Simulation summary

AgLaSb$_2$ (space group P4/nmm)
functional: DFT (r2SCAN)
ΔH$_f$: -0.85 eV/atom

Mo$_2$Ti$_3$ (space group R-3m)
functional: DFT (r2SCAN)
elastic shear modulus: 35 GPa
Young's modulus E: 99 GPa

ordered In$_{0.5}$Al$_{0.5}$P (space group Pna2$_1$)
functional: hybrid DFT (HSE06)
theoretical bandgap energy: 2.51 eV
lab value: In0.5Al0.5P (alloy, F-43m): smallest direct gap 2.61 eV (film, 6e+17 carriers per cm³, p-type cladding layer in laser structure, photoreflectance)

Re$_2$WBa$_2$O$_{12}$ (space group C2/c)
functional: DFT (r2SCAN)
compression modulus: 31 GPa

Pt$_2$Nb(101) (space group Immm)
functional: DFT (r2SCAN)
surface energy per unit area: 1.99 J/m2

Pt$_4$CsSi$_4$ (space group I4/m)
functional: DFT (r2SCAN)
net magnetization: 0.00 μ_B/atom

ordered MgHf$_{0.9375}$Ti$_{0.0625}$N$_2$(001) (space group P-4m2)
functional: DFT (r2SCAN)
surface energy per unit area: 1.38 J/m2

ordered Mg$_{0.75}$Zn$_{0.25}$O (space group P6$_3$/mmc)
functional: r2SCAN+rVV10
mass per unit volume: 3.82 g/cm³
energy above the convex hull of competing phases: 71 meV atom⁻¹
cohesive energy: 4.93 eV/atom

GaFe (space group P4/mmm)
functional: OFR2
V/N: 12.7 A^3/atom
lab value: GaFe (R-3m): volume 13.33 Å³/atom (diffraction)

anti-CdI2-type silver subfluoride
functional: DFT (r2SCAN)
mass per unit volume: 8.76 g/cm³
energy above the convex hull of competing phases: -35 meV atom⁻¹
cohesive energy: 3.04 eV/atom
D(E$_F$): 0.11 per eV per atom
lab value: density 8.57 g/cm³

Sc2V2O7 (space group Fd-3m)
functional: r2SCAN+U
net magnetization: 0.18 μ_B/atom

Al$_9$Ir$_2$Cs (space group P6/mmm)
functional: BEEF-vdW
net magnetization: 0.00 μ_B/atom

Zr$_2$Hf$_4$BeCl$_{12}$ (space group P1)
functional: r2SCAN+rVV10
net magnetization: 0.00 μ_B/atom

ordered Sn$_{0.1}$Ge$_{0.1}$Si$_{0.8}$ (space group Cm)
functional: the study of doping limits (r2SCAN, against HSE06's band edges)
E$_F$ − E$_V$ at the p-type doping limit: -1.62 eV
n-type doping limit below the conduction band minimum: -0.82 eV

Ni$_6$ScGe$_4$ (space group P-6m2)
functional: DFT (r2SCAN)
mass per unit volume: 7.96 g/cm³
energy above the convex hull of competing phases: -3 meV atom⁻¹
cohesive energy: 4.76 eV/atom
D(E$_F$): 0.53 per eV per atom

MoSb$_2$S (space group P-1)
functional: DFT (r2SCAN)
compression modulus: 48 GPa

Ir$_2$MgCa$_2$ (space group Immm)
functional: DFT (r2SCAN)
mass per unit volume: 7.57 g/cm³
energy above the convex hull of competing phases: 15 meV atom⁻¹
cohesive energy: 4.45 eV/atom
D(E$_F$): 0.51 per eV per atom

In$_{18}$TlSb$_5$S$_{36}$(102) (space group Pm)
functional: DFT (r2SCAN)
remark: perhaps lowered by a distortion
surface energy per unit area: 0.25 J/m2

ordered Cd$_{0.25}$Zn$_{0.75}$S (space group I-42m)
functional: hybrid DFT (HSE06)
theoretical bandgap energy: 2.99 eV
lab value: Cd0.25Zn0.75S (alloy, P63mc): band gap 3.2 eV (film, optical absorption)

Bi$_{15}$Co$_{13}$Zr$_{15}$ (space group Imm2)
functional: DFT (r2SCAN)
V/N: 20.5 A^3/atom

HfInLaBaO$_6$ (space group Pc)
functional: DFT (r2SCAN)
V/N: 14.3 A^3/atom

potassium graphite (KC$_8$)
functional: DFT (r2SCAN)
ΔH$_f$: -0.05 eV/atom
lab value: formation enthalpy -32.5 kJ/mol (from graphite and excess metal)

3R-zirconium dichloride (space group R3m)
functional: r2SCAN+rVV10
mass per unit volume: 4.19 g/cm³
energy above the convex hull of competing phases: -103 meV atom⁻¹
cohesive energy: 4.91 eV/atom

NbNi$_2$BO$_6$(210) (space group Pnma)
functional: r2SCAN+U
adsorption energy for H$_2$O bound to a cationic metal or metalloid centre: -1.27 eV
adsorption energy for CO bound to a cationic metal or metalloid centre: -0.75 eV
cation-site adsorption energy of CO relative to that of H$_2$O: 0.52 eV

Al$_3$K$_9$H$_4$F$_{14}$ (space group P2$_1$/c)
functional: DFT (r2SCAN)
compression modulus: 39 GPa

Tl2Ge7S8 (space group P21/c)
functional: vdW-DF3-opt2
ΔH$_f$: -0.32 eV/atom

ZnCaSrLiPN$_4$ (space group P2$_1$)
functional: DFT (r2SCAN)
net magnetization: 0.00 μ_B/atom

Hf$_6$Sc$_9$KCs$_2$N$_{18}$ (space group P-31m)
functional: DFT (r2SCAN)
mass per unit volume: 7.17 g/cm³
energy above the convex hull of competing phases: 23 meV atom⁻¹
cohesive energy: 6.37 eV/atom

V$_2$La$_3$O$_7$ (space group C2/m)
functional: DFT (r2SCAN)
ΔH$_f$: -3.29 eV/atom

AlMnSi$_{62}$ (space group R3m)
functional: r2SCANh
remark: the magnetic order is undecided
maximum local magnetic moment: 3.51 μ_B
spontaneous magnetization: 0.02 T

B2 RuSc
functional: DFT (r2SCAN)
V/N: 16.3 A^3/atom
lab value: volume 16.43 Å³/atom (diffraction)

Al$_4$Si$_4$C$_7$ (space group R-3m)
functional: DFT (r2SCAN)
mass per unit volume: 3.10 g/cm³
energy above the convex hull of competing phases: 75 meV atom⁻¹
cohesive energy: 5.94 eV/atom